Simulation summary

1. AuSbS₂ [#2]: r2SCAN energy of formation -0.19 eV/atom
2. Ca₅SbP₂ [#69], substitutional selenium impurity at the phosphorus site, 1-in-8 replacement: HSEsol density of states within about 0.4 eV of the Fermi level 0.248 states/eV per atom
3. Mg₆GaSn [#123], substitutional arsenic impurity at the tin site, 1-in-8 replacement: PET-OMat-S (machine-learned potential) substitution energy -0.37 eV
4. (010)-oriented Pb₂CdSe₂Te surface [#71], 12.1 Å thick: MS-B86bl (remark: doubtful: it includes the strain energy of another functional's geometry) surface energy 0.07 J/m2
5. Zr₂AlSi₂ [#15]: PBEsol lowest optical phonon at the zone centre (negative if imaginary) 132.5 cm⁻¹
6. ordered Hf₀.₂₅Zr₀.₇₅Zn₂ [#156], neutral zirconium on the zinc site (site 1 of 4), 36-atom cell, μi = μi(pure element): PET-MAD-S 1.6 (machine-learned potential) defect formation energy 1.27 eV
7. ordered In₀.₄Al₀.₆N [#160], substitutional erbium impurity at the indium site (site 2 of 2), 1-in-6 replacement: PBEsol net spin moment of the cell 3 μB, largest spin moment on one atom 2.843 μB
8. NbO [#221], substitutional zinc impurity at the niobium site, 1-in-12 replacement: PBEsol+DMFT largest lasting moment of a d shell in the paramagnet 0.120 μB, largest instantaneous moment of a d shell 1.583 μB
9. NbMo₂Al₁₂ [#8]: r2SCAN mean distance from Mo to its 10 nearest neighbours 2.735 Å, mean distance from Nb to its 10 nearest neighbours 2.710 Å
10. (100)-oriented W₇Mo₅ surface [#12], 20.0 Å thick: HSE06 (remark: doubtful: it includes the strain energy of another functional's geometry) surface energy 3.53 J/m2
11. MnC₂N₂S₂ [#2]: LDA largest spin moment on one atom 4.330 μB; vs measured: MnC2N2S2 (C2/m): ordered moment 4.02 μB (for Mn, at 1.5 K, by neutron diffraction, on a powder)
12. (110)-oriented Pt₄PdNi₅ surface [#123], 7.6 Å thick: MACE-MPA-0 (machine-learned potential) surface energy 1.93 J/m2
13. Ti2CrIr [Fm-3m]: r2SCAN lattice constant a 6.134 Å
14. AgAu3Cd2O8 [P-1]: PBEsol hole mass (harmonic mean over directions) 2.756 m_e, energy of mixing from Ag2CdO4 and Au2CdO4 in the I41/a structure -3.436 meV/atom
15. PtGeTe [#29], neutral tellurium on the germanium site, cell size N_atoms = 24: r2SCAN mean outward shift of the defect site's first shell of neighbours 0.107 Å, largest shift of a host atom 0.194 Å
16. CoPt₆Ni₅ [#123]: r2SCAN density of states within about 0.4 eV of the Fermi level 0.974 states/eV per atom, spin polarisation near the Fermi level -60.51 %, largest spin moment on one atom 2.220 μB
17. GeAs2Te4 [R-3m], Sb substituting for As, 1 in 8: GW (G₀W₀@r2SCAN) theoretical widest gap near the Fermi level 0.469 eV, theoretical gap between filled and empty levels 0.469 eV
18. WSTe [Imm2], sheet, 2 layers: r2SCAN+D3(BJ) mean distance to the nearest neighbour 2.504 Å, height between the outermost atoms 10.60 Å, mean spacing of the layers 6.814 Å
19. Sr3Zn3Cd2InGa6 [C2]: PET-MAD-S 1.6 (machine-learned potential) transverse speed of sound in a polycrystal 2.319 km/s, elastic Debye temperature 274.0 K
20. Ti₆N₂O [#162], neutral titanium self-interstitial, cell size N_atoms = 27: HSE06 density of states within about 0.4 eV of the Fermi level 0.369 states/eV per atom
21. Cs₂K₂HgAs₂ [#166], neutral mercury monovacancy, 28-atom cell, μi = μi(pure element): LDA (remark: doubtful: it includes the strain energy of another functional's geometry) defect formation energy 1.90 eV
22. IrSn [P-3m1], Zn substituting for Sn, 1 in 18: r2SCAN lattice constant a 3.967 Å, lattice constant c 5.644 Å, mean distance from the doped site to its 6 nearest neighbours 2.630 Å, change in volume per atom -0.938 %
23. Ga₂Te₅ [#87], substitutional tantalum impurity at the gallium site, 1-in-8 replacement: HSE06 theoretical widest gap near the Fermi level 0.534 eV, theoretical gap between filled and empty levels 0.534 eV, net spin moment of the cell 2 μB, largest spin moment on one atom 1.233 μB; vs measured: Ga2Te5 (I4/m): smallest direct gap 1.36 eV (film, optical absorption corrected for scattering)
24. Ru₃Ir₂NiAl₂ [#123]: PBEsol energy of formation -0.28 eV/atom
25. (100)-oriented LaAu₂ZnAl surface [#119], 8.4 Å thick: PET-OMAD-S (machine-learned potential) surface energy 1.06 J/m2
26. Ru₂Pt₂NiAl₅ [#123]: PBEsol lowest optical phonon at the zone centre (negative if imaginary) 61.76 cm⁻¹
27. (001)-oriented Pb₃S₂Br₂ surface [#12], 7.6 Å thick: r2SCAN electron affinity 3.63 eV
28. BiSbIn₆S₁₂ [#6]: evGW@r2SCAN (remark: doubtful: the step to a band edge, which was taken from another method's bands, may not hold here) theoretical band gap 2.57 eV
29. (10-10)-oriented IrNi₅ surface [#189], 7.5 Å thick: LDA work function 4.76 eV
30. AuZnGe [F-43m], (110) surface, 8.6 Å film: optB88-vdW work function 4.55 eV
31. Pt2NiCuAl6 [P3m1], (11-20) surface, 8.3 Å film: r2SCAN surface energy 1.55 J/m2
32. (10-10)-oriented MgLaCu₂Ga₂ surface [#164], 11.0 Å thick: r2SCAN density of states within about 0.2 eV of the Fermi level 0.613 states/eV per atom